First-principles data

Sr2Ag2AsPO8 in Amm2
functional: Hartree-Fock
volume: 15 Å³/atom

Cs2KI3 in P-3m1
functional: r2SCAN
volume: 54 Å³/atom

YPdAuAg in I-4m2
functional: PBEsol
volume: 18 Å³/atom

ordered ScClI0.5Br1.5 in P1
functional: HSE06+D3
volume: 33 Å³/atom

PtTe in Cmcm
functional: PBEsol
volume: 22 Å³/atom
experimental value: PtTe (P63/mmc): volume = 19.93 Å³/atom (diffraction)

ZrAuCuAl in F-43m
functional: EAM (force field)
volume: 18 Å³/atom

Ta5Mo in Cmmm
functional: r2SCAN
volume: 18 Å³/atom

Ba2HFCl2 in P-4m2
functional: SevenNet-l3i5+D3(BJ) (machine-learned potential)
volume: 23 Å³/atom

Cd2InPN4 in Pmn21
functional: r2SCAN
volume: 13 Å³/atom

Be4CdS5 in I-4m2
functional: PET-OMAD-S (machine-learned potential)
volume: 16 Å³/atom

YZr2Rh3 in P4/mmm
functional: HSE06
volume: 19 Å³/atom

YZrSb2 in C2/m
functional: HSE06
volume: 27 Å³/atom

Ta5Mo3 in P4/mmm
functional: optB86b-vdW
volume: 17 Å³/atom

InAl4Sb5 in I-4
functional: PET-OMAD-S (machine-learned potential)
volume: 30 Å³/atom

Ir2ZnGa in P4/mmm
functional: SevenNet-0 (machine-learned potential)
volume: 14 Å³/atom

InS (indium monosulfide) in R-3m
functional: vdW-DF3-opt2
volume: 27 Å³/atom
experimental value: InS (Pnnm): volume = 23.29 Å³/atom (diffraction)

ordered Ba1.5Sr0.5Ag2Se3 in Cm, -1.5% biaxial strain in the (100) plane
functional: HSE06
volume: 28 Å³/atom

Ni6Ge2Si in P-6
functional: HSE06
remark: doubtful: it relaxed to a cell whose proportions differ from the given one's by over 8%
volume: 11 Å³/atom

AgAl4 in C2/m
functional: r2SCAN
volume: 16 Å³/atom

TiBC in P6_3/mmc
functional: PBEsol
volume: 8 Å³/atom

CdZn2O3 in Cmc21
functional: r²SCAN+rVV10
volume: 13 Å³/atom

ZnTe in P63/mmc
functional: PBEsol
volume: 23 Å³/atom
experimental value: ZnTe (F-43m): volume = 28.22 Å³/atom (diffraction)

Zr2RuIn in P4/mmm
functional: SCAN+rVV10
volume: 20 Å³/atom

Cu2TeBr6 in R-3
functional: rVV10
volume: 29 Å³/atom